{"formula": "trigonal Mg3Ta6O11", "sg": "P-3m1, #164", "xc": "DFT-HSE06", "calculated minimum direct band gap [eV]": 1.72}
{"formula": "ZnIn2S4", "sg": "P3m1", "xc": "r2SCAN+rVV10", "mean atomic volume [Å³ per atom]": 22.7, "experiment": "ZnIn2S4 (R3m): volume 22.90 Å³/atom (diffraction)"}